Compound; Symmetry; Case; Method; Remark; Result; measured
monoclinic Ga2InScN4; C2/m, no. 12; point defect Cd_Ga, 1 of 8 replaced; r2SCAN+rVV10; -; substitution energy 2.76 eV; -
Ti3Pt4Si4; Immm; -; HSE; -; density of electronic states g(E) within roughly 0.4 eV on either side of the Fermi level 0.255 states/eV per atom; -
cubic SrY2O4 (strontium yttrate); Fd-3m, no. 227; point defect Ca_Y, 1 of 8 replaced; GGA-PBEsol; doubtful: the moment doesn't fit the electron count, so bands are partly filled on this k-mesh; "calculated largest energy gap near the Fermi level 3.763 eV; calculated energy gap between occupied and unoccupied states 0.000 eV"; undoped SrY2O4 (Pnma): band gap = 6.1 eV (vacuum-ultraviolet reflectance)
triclinic Hg2Cd2STe3; P1, no. 1; -; GGA-PBEsol; -; "length of lattice vector a 4.489 Å; b lattice parameter 7.756 Å; c lattice constant 7.764 Å"; -
orthorhombic Ag2GeS2Se; Cmc2_1, no. 36; -; GGA-PBEsol; -; electron effective mass m* 0.07 m₀; -
trigonal W4V2CN5; P3m1, no. 156; -; GGA-PBEsol; -; "density of electronic states g(E) within roughly 0.4 eV on either side of the Fermi level 0.356 states/eV per atom; G_Hill 233.4 GPa; VRH-averaged elastic modulus E 582.1 GPa; C11 707.7 GPa; C12 192.6 GPa; C13 208.4 GPa"; -
trigonal Zr3HfSTe7; P3m1, no. 156; point defect Ti_Hf, 1 of 4 replaced; rVV10; -; substitution energy 0.40 eV; -
rhombohedral PtSnHfSe6; R3, no. 146; atomically thin sheet, 3L; rVV10; -; ionization potential 5.79 eV; -